Simulation summary

[hybrid DFT (HSE06)] InNiZr₂ (#123) (remark: doubtful): DOS within ~0.2 eV of E_F = 0.810 states/eV per atom
[DFT-PBEsol] AgV₃ (#65) (remark: without LO-TO splitting): highest phonon wavenumber at q = 0 (without LO–TO splitting) = 268 cm^-1
[DFT (r2SCAN)] TiF (titanium(I) fluoride) (#166), +2% biaxial strain in the (0001) plane, other dimensions held (remark: doubtful: the average over energy may be far from the value at the Fermi level itself, and can even change the other way): DOS within ~0.2 eV of E_F = 0.397 states/eV per atom, avg. Fermi velocity v_F = 1.165 10⁵ m/s
[hybrid DFT (HSE06)] SnCa₂SrO (#123): heat of formation = -1.6 eV atom⁻¹
[MACE-MPA-0 (machine-learned potential)] wolframite nickel tungsten oxide (remark: not the ground state; without LO-TO splitting): highest phonon wavenumber at q = 0 (without LO–TO splitting) = 836 cm^-1; vs expt.: highest zone-centre phonon 890 cm⁻¹ (wolframite, monoclinic P2/c, powder, Raman spectroscopy)
[hybrid DFT (HSE06)] BeHg3S4 (I-42m), +0.5% biaxial strain in the (001) plane: lowest optical phonon frequency at Γ (imaginary shown as negative) = 34.61 cm^-1
[DFT (LDA)] MgAs₂ (#98): V/N = 23 Å³/atom
[hybrid DFT (HSE06)] Ti₂ScB₆ (#191), on the lattice of ScV2B6: DOS within ~0.2 eV of E_F = 0.141 states/eV per atom
[PET-OMAD-S (machine-learned potential)] Rh₂SrP₂ (#139): bulk modulus B_0 = 82 GPa
[hybrid DFT (HSE06)] NiW (#51): DOS within ~0.2 eV of E_F = 0.544 states/eV per atom, avg. Fermi velocity v_F = 4.709 10⁵ m/s
[DFT-PBEsol] BiFeLa₃ (#160), +2% biaxial strain in the (0001) plane: DOS within ~0.2 eV of E_F = 0.879 states/eV per atom, E(ε) − E(0) = 7.824 meV per atom, mean in-plane stress σ_∥ (positive = tensile) = 2.139 GPa
[DFT-PBEsol] Ir₅Ta₃ (#38), at 3 GPa: lowest optical phonon frequency at Γ (imaginary shown as negative) = 88.73 cm^-1
[DFT (r2SCAN)] SrPtSi3 (I4mm): V/N = 19 Å³/atom
[hybrid DFT (HSE06)] ordered CdSe₀.₆Te₀.₄ (#44), +1.6% biaxial strain in the (010) plane: lowest optical phonon frequency at Γ (imaginary shown as negative) = 32.29 cm^-1
[DFT-PBEsol] plattnerite (plumbic oxide): V/N = 14 Å³/atom; vs expt.: volume 13.88 Å³/atom (diffraction)
[DFT-PBEsol] ZnBe₂Se₃ (#9) (remark: without LO-TO splitting): highest phonon wavenumber at q = 0 (without LO–TO splitting) = 531 cm^-1